Simulation summary

DFT (LDA) run on ZrP₂ in P6/mmm finished: formation energy = -0.47 eV per atom
DFT-PBEsol run on InBN₂ in R3m finished: calculated band gap = 0.82 eV
DFT (r2SCAN) run on cubic K₂SiF₆ (remark: without LO-TO splitting) finished: highest zone-center phonon = 734 cm⁻¹; vs expt.: highest zone-centre phonon 722 cm⁻¹ (cubic, powder, infrared and INS)
PBE+D3(BJ) run on Ag6Cl5I in Cmmm finished: calculated smallest direct gap = 2.386 eV
SevenNet-l3i5 (machine-learned potential) run on Sn₃PbSeS₃ in Immm finished: formation energy = -0.44 eV per atom
rVV10 run on TiFeTe₄ in P2/m, -3% (100) biaxial strain, out-of-plane dimension fixed (remark: doubtful) finished: energy relative to the unstrained cell = 15.62 meV/atom
DFT (LDA) run on Pt4AuCuSn2 in Amm2 finished: volume = 16.0 Å³ per atom
DFT (r2SCAN) run on Li₆MoO₆ in R3̄ finished: calculated smallest direct gap = 2.949 eV
DFT-PBE run on Li2Al2SiGe3O12 in P1, -0.8% uniaxial strain along [100] finished: electron effective mass = 0.45 electron masses
DFT (r2SCAN) run on MgRh2Al in Fm-3m finished: volume = 13.8 Å³ per atom
PET-OMat-S (machine-learned potential) run on Ni3AuInBi in P3m1 finished: formation energy = 0.05 eV per atom
DFT (r2SCAN) run on CoPdSi₂ in P2₁, uniaxially strained by -1.2% along [100] finished: volume = 12.2 Å³ per atom
DFT-PBE run on PbCl₂, 2D slab finished: mean in-plane Young's modulus of the sheet = 16.20 N/m
DFT-PBEsol run on TaVO₅ in Pnma, (001) plane strained biaxially by -3.6% finished: electron effective mass = 0.72 electron masses
DFT-PBEsol run on WTiGe₂ in Pmm2 finished: lowest optical phonon at the zone centre (negative if imaginary) = 125.3 cm⁻¹
DFT (LDA) run on Ti₃NiSi₄ in Pm, uniaxially strained by +1.5% along [010] finished: volume = 13.5 Å³ per atom
rev-vdW-DF2 run on AlB₂N₃ in Cm finished: electron effective mass = 0.96 electron masses
PBE+D3(BJ) run on Al₄Se₃S in Pm (remark: doubtful) finished: static dielectric constant = 8.5
DFT-PBE run on Pb2TiMoO6 in P4/mmm finished: volume = 12.7 Å³ per atom
PET-OMat-S (machine-learned potential) run on EuSnN₂ in P3m1 finished: formation energy = -0.36 eV per atom
DFT-PBE run on Hf₂CSi in R3̄m, (0001) plane strained biaxially by +1% finished: lattice constant a = 3.329 Å, lattice constant c = 19.74 Å, density = 10.44 g/cm³, mean distance to the nearest neighbour = 2.422 Å, shortest distance from Si to its first shell of neighbours = 2.798 Å, longest distance from Si to its first shell of neighbours = 2.798 Å
DFT (r2SCAN) run on V₃Fe₃Co₂ in P4̄m2, +1% (001) biaxial strain, out-of-plane dimension fixed (remark: doubtful) finished: density of states within about 0.2 eV of the Fermi level = 0.366 states/eV per atom, spin polarisation near the Fermi level = 37.70 %, largest spin moment on one atom = 2.808 μB
DFT (LDA) run on MgSnO₃ in R32, uniaxially strained by -1.2% along [112̄0] finished: energy relative to the unstrained cell = 1.158 meV/atom, uniaxial stress, positive in tension = -2.746 GPa
PBE+D3 run on In₃As₂P in P3m1 finished: formation energy = -0.24 eV per atom